- ordered Ba0.25Ca0.75GeO3 (Pm): DFT (r2SCAN) m_e* 0.41 m_e
- YCuF6 (R-3): DFT (PBEsol) (remark: doubtful) hole effective mass (harmonic mean over directions) 2.728 m_e
- Ti2FeIr2PdZnGa (I212121), -1.2% uniaxial strain along [100]: SevenNet-l3i5 (machine-learned potential) (remark: doubtful: it relaxed to a cell whose proportions differ from the given one's by over 8%) strain energy per atom 0.273 meV/atom, applied uniaxial stress (σ > 0 for tension) -0.596 GPa
- MgAu2Ga (Fm-3m), +2.4% biaxial strain in the (001) plane, other dimensions held: r2SCAN+D4 calculated band gap 0.00 eV
- Ti3Ru2Cu (P4/mmm), +0.8% uniaxial strain along [001]: DFT (PBEsol) DOS within ~0.2 eV of E_F 0.704 states/eV per atom, strain energy per atom 0.324 meV/atom, applied uniaxial stress (σ > 0 for tension) 1.277 GPa
- NaF5 (I41/amd), at 5 GPa: DFT (PBEsol) median of the optical transition energies 1.421 eV
- Ti2Ta3V3 (Immm): DFT (r2SCAN) volume per atom 16.1 Å³/atom
- HfZr2Rh3 (Immm), -1.5% biaxial strain in the (001) plane: DFT (PBEsol) DOS within ~0.2 eV of E_F 0.409 states/eV per atom, strain energy per atom 7.846 meV/atom, average in-plane stress (tensile positive) -4.839 GPa
- CrNbZn4 (F-43m): PBEsol+SOC DOS within ~0.2 eV of E_F 0.371 states/eV per atom, maximum local spin moment 2.335 μB, highest atom-resolved orbital moment m_L in absolute value 0.029 μB
- Tl2SnH5F (I4mm): SevenNet-0 (machine-learned potential) (remark: doubtful: it relaxed to a cell whose proportions differ from the given one's by over 8%) lowest Γ-point phonon frequency excluding acoustic modes (imaginary reported as negative) -302.7 cm⁻¹
- Na2H4InO4Cl (P4/nmm): DFT (PBEsol) G_H 12.69 GPa, E_Hill 33.44 GPa, c11 43.14 GPa, c12 24.78 GPa, c13 25.37 GPa
- Ca2MnBr6 (R-3): SCAN maximum local spin moment 4.421 μB
- TaMoSi2C4 (P3m1), P3m1 order with 40% unlike pairs: DFT (r2SCAN) calculated band gap 0.00 eV
- Sn4SO7 (R3), +3% shear strain between [0001] and [1-100]: DFT (PBEsol) (remark: doubtful: the gap is so narrow that the bands may be crossed or inverted) calculated direct band gap 0.359 eV
- Mn5Ni (Amm2): optB88-vdW DOS within ~0.2 eV of E_F 1.344 states/eV per atom
- β-quartz silicon dioxide: RS-DDH calculated direct band gap 10.20 eV; vs measured: SiO2 (P42/mnm): optical gap 8.75 eV (single crystal, 290 K, optical absorption threshold)